TiWAs2 (Imm2) (-0.5% biaxial strain in the (010) plane) was studied in PET-OMat-S (machine-learned potential), where its cell volume per atom equals 17 Å³/atom.
Within PET-MAD-S 1.6 (machine-learned potential), rubidium gallium fluoride (RbGaF4) (I-4m2) is found to have a frequency of the lowest Γ-point optical mode (negative values denote imaginary frequencies) of -45.59 cm⁻¹.
anatase titanium(IV) oxide (I4_1/amd) (+2.4% uniaxial strain along [001]) was studied in DFT-PBEsol, where its cell volume per atom equals 11 Å³/atom. As measured, unstrained TiO2 (I41/amd) has a volume of 11.17 Å³/atom (diffraction).
WMo (Ama2) was studied in DFT-PBEsol, where its density of states within about 0.2 eV of the Fermi energy equals 0.417 states/eV per atom.
TaNbW2C2N2 (Pmm2) (+1.5% biaxial strain in the (001) plane) was studied in DFT (r2SCAN), where its density of states within about 0.2 eV of the Fermi energy equals 0.085 states/eV per atom and its mean in-plane stress (negative in compression) equals 12.11 GPa.
Within MACE-MPA-0 (machine-learned potential), BaSrHfTaO6 (F-43m) (remark: without LO-TO splitting) is found to have a highest-frequency Γ mode without LO–TO splitting of 696 cm⁻¹.
CaAgP (P-62m) was studied in hybrid DFT (HSE06), where its calculated minimum vertical band gap equals 0.219 eV.
Within PBE+U, Mn2SWO7 (P2_1) is found to have a calculated E_CBM − E_VBM over the mesh k-points only (may exceed the true Eg, taken as 0 if below 0.1 eV) of 3.95 eV.